Simulation summary

Q: What does r2SCAN meta-GGA give for a (110) slab of Pb16Zn4Ti4Nb7AsO48 (space group Cm, no. 8) (remark: may be polar)?
A: The surface energy is 1.03 J/m2.

Q: What does r2SCAN meta-GGA give for Zr2Co3Si5 (space group Ibam, no. 72)?
A: The density is 6.11 g/cm³, the energy above competing phases is -12 meV/atom, the cohesive energy is 5.59 eV/atom and the states at Fermi level is 0.27 per eV per atom.

Q: What does r2SCAN meta-GGA give for Li3IrO4 (space group Cmmm, no. 65)?
A: The volume is 9.0 Å³/atom.

Q: What does DFT (PBEsol) give for Ti2NbBi (space group P4/mmm, no. 123)?
A: The mean surface energy of the equilibrium shape is 1.41 J/m², the share of the equilibrium shape on its main form of face is 45 %, the flatness of the equilibrium shape is 1.11, the elongation of the equilibrium shape is 1, the sphericity of the equilibrium shape is 0.91 and the formation energy of a 5 nm particle is 0.038 eV per atom.

Q: What does r2SCAN meta-GGA give for a (211) slab of ScHfRh2 (space group Fm-3m, no. 225)?
A: The work function is 3.55 eV.

Task: estimate the r2SCAN meta-GGA result for NiAs-type CuSn (space group P63/mmc, no. 194).
Answer: formation energy 0.01 eV/atom

Task: estimate the r2SCAN+U result for BiNiO(AsO4) (space group P21/c, no. 14).
Answer: volume 13.5 Å³/atom
As measured, BiNiO(AsO4) (P-1) has a volume of 12.98 Å³/atom (diffraction).

Task: estimate the r2SCAN meta-GGA result for Nd2ZnSi3 (space group Imm2, no. 44).
Answer: shear modulus 65 GPa and Young's modulus 158 GPa

Q: What does RPBE give for Pd2AuBi (space group Fm-3m, no. 225) (remark: on (110))?
A: The double layer's capacitance in RPBE is 14.6 μF/cm² and the potential of zero charge in RPBE is -0.24 V.

Q: What does r2SCANh give for Mg2CdS3 (space group Fdd2, no. 43)?
A: The formation energy is -1.40 eV/atom.

Q: What does G0W0@r2SCAN give for Ba2Ho(BO3)2Cl (space group P21/m, no. 11) (atoms: as cut, against: CdTe) (remark: 4f levels left out)?
A: The calculated band gap by G0W0 is 6.85 eV.

Task: estimate the r2SCAN meta-GGA result for the (110) surface of Zr4CoBi2 (space group I4/mcm) (remark: on (110), next to Zr).
Answer: barrier to splitting adsorbed NH3 in r2SCAN 0.44 eV and transition-state energy for splitting NH3 in r2SCAN -0.512 eV

Q: What does r2SCANh give for LaHf3N5 (space group Cmcm, no. 63)?
A: The calculated least direct gap is 1.27 eV, the calculated band gap with spin-orbit coupling is 1.01 eV, the density is 10.46 g/cm³ and the energy above competing phases is -54 meV/atom.

Q: What does HSE06 with spin-orbit coupling give for Sr2Ag2ZrS5 (space group C2/m, no. 12)?
A: The excess of the least direct gap over the band gap by HSE06 with spin-orbit coupling is 0.31 eV and the narrowing of HSE06's band gap by spin-orbit coupling is 0.01 eV.

Task: estimate the r2SCAN meta-GGA result for Ta2V3Si3 (space group I4cm, no. 108).
Answer: volume 14.1 Å³/atom

Q: What does r2SCAN meta-GGA give for AgHg2GaS4 (space group I-42m, no. 121)?
A: The formation energy is -0.42 eV/atom.

Task: estimate the r2SCAN meta-GGA result for Zr3CoP2 (space group Pnma, no. 62).
Answer: formation energy -1.18 eV/atom

Task: estimate the r2SCAN meta-GGA result for Sr2Au3Zn5 (space group Ibam, no. 72).
Answer: bulk modulus 66 GPa

Q: What does r2SCAN+rVV10 give for Hf2B3 (space group R-3m, no. 166)?
A: The formation energy is -0.98 eV/atom.

Q: What does r2SCAN meta-GGA give for a (131) slab of Zr3GeSi (space group Cmmm, no. 65)?
A: The adsorption energy of H by r2SCAN is -1.33 eV.

Task: estimate the r2SCAN meta-GGA result for a (001) slab of Ba7SrTi8O24 (space group I4mm, no. 107).
Answer: surface energy 1.14 J/m2

Task: estimate the r2SCAN meta-GGA result for NaTiBO4 (space group I-4, no. 82).
Answer: magnetic moment 0.00 μB/atom

Q: What does HSE06 hybrid DFT give for rock-salt CaS (space group Fm-3m)?
A: The calculated least direct gap is 4.30 eV.
In experiments on CaS (Fm-3m), the smallest direct gap is 5.3 eV.

Task: estimate the r2SCANh result for AgBiTe2 (space group R-3m).
Answer: calculated band gap 0.47 eV
As measured, AgBiTe2 (rocksalt (B1), Fm-3m) has a band gap of 0.3 eV.